| formula | space group | system | functional | remark | theoretical VBM–CBM gap [eV] | measured |
|---|---|---|---|---|---|---|
| O3-sodium cobalt oxide(11$\bar{2}$0) surface | - | film 7.2 angstroms in thickness | DFT (r2SCAN) | - | 0.38 | - |
| 3R-silver indium oxide(11$\bar{2}$0) surface | - | film 8.2 angstroms in thickness | LAK | - | 0.88 | bulk AgInO2 (R-3m): optical gap 1.9 eV (optical onset) |
| In6TeS5 | - | sheet | HSE06@PBE | - | 2.70 | - |
| 3R-gallium(II) selenide | - | two-dimensional crystal, thickness of 2 layers | PBE+D3(BJ) | - | 1.49 | GaSe (R3m): band gap 3.5 eV (film, doped, 1 layer, 77 K, Scanning tunnelling spectroscopy) |
| orthorhombic MnFeNi$_{2}$(110) surface | Pmmm | film 8.0 angstroms in thickness | DFT-LDA | not the ground state | 0.00 | - |
| trigonal RuCoNi | P3m1 | - | DFT (r2SCAN) | - | 0.00 | - |
| orthorhombic ordered NbAs$_{0.5}$P$_{0.5}$ | Imm2 | - | PBE+rVV10L | - | 0.00 | - |
| monoclinic ordered Ta$_{0.8}$Nb$_{0.2}$C | C2/m | - | DFT (PBE) | - | 0.00 | - |
| monoclinic ordered Zr$_{0.75}$Ti$_{0.25}$Ga$_{0.25}$Al$_{0.75}$ | Pm | - | AM05 | - | 0.00 | - |
| triclinic ordered RbH$_{2}$Zn$_{0.5}$Cd$_{0.5}$OI$_{3}$ | P1 | - | DFT (PBEsol) | - | 2.67 | - |
| YAl4N5 | C2/m | - | hybrid DFT (HSE06) | - | 3.04 | - |
| M'-type yttrium tantalate(010) surface | - | film 16.3 angstroms in thickness | HSE06@PBE | - | 6.05 | YTaO4 (P2/c): optical gap 5.1 eV (at an unstated temperature, from absorption and luminescence, on a powder) |
| wurtzite GaN | P63mc | (10-10) surface, 11.0 Å film | PBEsol+D3(BJ) | - | 1.71 | bulk GaN (P63mc): band gap 3.4 eV (bulk) |
| K2TaNbO6 | P4/mmm | - | GW (G0W0@PBE) | - | 2.85 | KTa0.5Nb0.5O3 (alloy): band gap 3.6 eV |
| Ga2AsP | Cm | (010) surface, 11.7 Å film | DFT-LDA | - | 1.19 | bulk GaP0.5As0.5 (alloy, F-43m): band gap 2.05 eV |
| CoNiAl | P3m1 | (11-20) surface, 5.2 Å film | DFT (PBEsol) | - | 0.00 | - |
| Si$_{2}$N$_{2}$O (disilicon dinitride oxide) | - | thin (110)-oriented layer, around 9 angstroms thick, outermost nitrogen swapped out for arsenic | DFT-LDA | - | 0.83 | - |
| ε-indium monoselenide | P$\bar{6}$m2 | two-dimensional crystal, thickness of 2 layers | DFT-LDA | - | 0.88 | InSe (P-6m2): optical gap 1.9 eV (film, 2 layers, 300 K, photoluminescence) |
| rhombohedral antimony | R$\bar{3}$m | - | hybrid DFT (HSE06) | - | 0.00 | Sb (amorphous): band gap 0.1 eV |
| K2Li8TaNbO10 | P1 | - | MS2 | - | 4.37 | - |
| monoclinic Mg$_{2}$Zn$_{4}$S$_{3}$Te$_{3}$ | Cm | - | hybrid DFT (HSE06) | - | 1.63 | - |
| anatase TiO2 | I41/amd | (110) surface, 6.7 Å film | RPBE | - | 2.29 | bulk TiO2 (anatase, I41/amd): band gap 3.2 eV |
| 2H-tungsten telluride | - | two-dimensional crystal, thickness of 2 layers | HSE06@PBE | - | 1.43 | WTe2 (6-layer polytype, Pmn21): band gap 0.03 eV (film, doped, 2 layers, 10 K, ARPES) |
| Al$_{6}$Se$_{5}$S | - | two-dimensional crystal | PBE0@PBE | - | 3.45 | - |